Calculated properties

Compound & Symmetry & Case & Theory & Theoretical band gap [eV] & experimental value \\
\hline
Al4 Ga1 In1 N6 & Cm, #8 & - & HSE06@PBE & 3.49 & - \\
S3 Sb2 & R$\bar{3}$m, #166 & sheet, 3 layers & optB88-vdW & 0.43 & bulk S3 Sb2 (Pnma): band gap = 1.78 eV (direct) \\
ScAlN2 & P4/mmm & (110) surface, 8.6 Å film & DFT-HSE06 & 2.51 & - \\
As1 Bi4 Sb3 Se6 Te6 & Pm, #6 & - & PBE+D3(BJ) & 0.15 & - \\
Cd1 Hg2 I8 Zn1 & I$\bar{4}$2m, #121 & - & B3LYP & 2.77 & - \\
γ-Y$_{2}$Si$_{2}$O$_{7}$(010) slab & - & 16.2 Å film & HSE06@PBE & 5.97 & - \\
wurtzite HgTe(10$\bar{1}$0) slab & - & 12.0 Å film & r2SCAN+D4 & 0.64 & bulk HgTe (F-43m): band gap = 0.0 eV (300 K) \\
Se1 Te5(100) slab & C2, #5 & 11.7 Å film & HSE06@PBE & 0.99 & - \\
ordered Sn$_{0.5}$Ge$_{0.5}$O$_{2}$ & P2$_{1}$/c, #14 & - & HSE06@PBE & 2.44 & - \\
Ir(111) slab & - & 6.7 Å film & BLYP & 0.00 & bulk Ir (fcc, Fm-3m): band gap = 0 eV (a metal, no gap) \\
layered perovskite KLaTiO$_{4}$(100) slab & - & 3.8 Å film & DFT-r2SCAN & 4.06 & bulk KLaTiO4 (P4/nmm): band gap = 4.09 eV (powder) \\
HfZrO4 & P21 & - & HSE06@PBE & 5.71 & - \\
Bi1 Ge2 Sb3 Te8 & Pm, #6 & sheet, 1 layer & rSCAN & 0.59 & - \\
La2 Ni1 S4 & I4/mmm, #139 & - & DFT-r2SCAN & 0.00 & - \\
ordered In$_{0.4}$Al$_{0.6}$Sb & R3m, #160 & - & DFT (LDA) & 0.51 & - \\
In3 P1 Sb2(010) slab & Imm2, #44 & 13.4 Å film & DFT (LDA) & 0.28 & - \\
Fe2Co & - & (010) film, about 8 Å thick ({110} on the underlying cubic axes), with Cu for the outermost Fe & DFT-r2SCAN & 0.00 & - \\
ordered AlSb$_{0.5}$As$_{0.5}$ & P$\bar{4}$m2, #115 & - & DFT (LDA) & 0.70 & - \\
Al1 Ga1 In2 O6 & Cm, #8 & - & DFT (LDA) & 1.73 & - \\
Cd1 S1 Se1 Zn1(11$\bar{2}$0) slab & R3m, #160 & 10.0 Å film & DFT-PBEsol & 1.54 & Cd0.5Zn0.5S0.5Se0.5 (wurtzite, P63mc): band gap = 2.43 eV (film, 300 K, optical transmission) \\
Ba3 P4(010) slab & Fdd2, #43 & 13.8 Å film & HSE06@PBE & 1.04 & - \\
Sn2S3Se & P1 & - & PBE0@PBE & 3.38 & - \\
Be3 Mn1(111) slab & Pm$\bar{3}$m, #221 & 7.4 Å film & DFT-r2SCAN & 0.00 & - \\
Bi2 S1 Sb6 Se1 Te10 & Pm, #6 & - & GLLB-SC & 0.17 & - \\
As1 Li3(110) slab & Fm$\bar{3}$m, #225 & 10.8 Å film & DFT (LDA) & 0.96 & - \\
Cl6 Cs2 Ge1(111) slab & Fm$\bar{3}$m, #225 & 11.4 Å film & HSE06@PBE & 3.58 & - \\
sulvanite-type Cu$_{3}$TaSe$_{4}$ & P$\bar{4}$3m, #215 & - & PBE0 & 3.30 & band gap = 2.35 eV \\
I1 Na1 & - & (110) film, about 11 Å thick, with Ag for the outermost Na & HSE06@PBE & 2.82 & - \\
wurtzite MgTe(10$\bar{1}$0) slab & P6$_{3}$mc, #186 & 12.0 Å film & PW91 & 2.42 & bulk MgTe (β, wurtzite, P63mc): band gap = 3.49 eV (direct) \\
Ir1 Pt1 & - & (010) film, about 8 Å thick, with Ni for the outermost Ir & DFT-PBEsol & 0.00 & - \\
YTi3O6 & R3 & - & optB88-vdW & 0.00 & - \\
Al2 Ga1 In1 N4(11$\bar{2}$0) slab & P3m1, #156 & 4.8 Å film & HSE06@PBE & 2.20 & - \\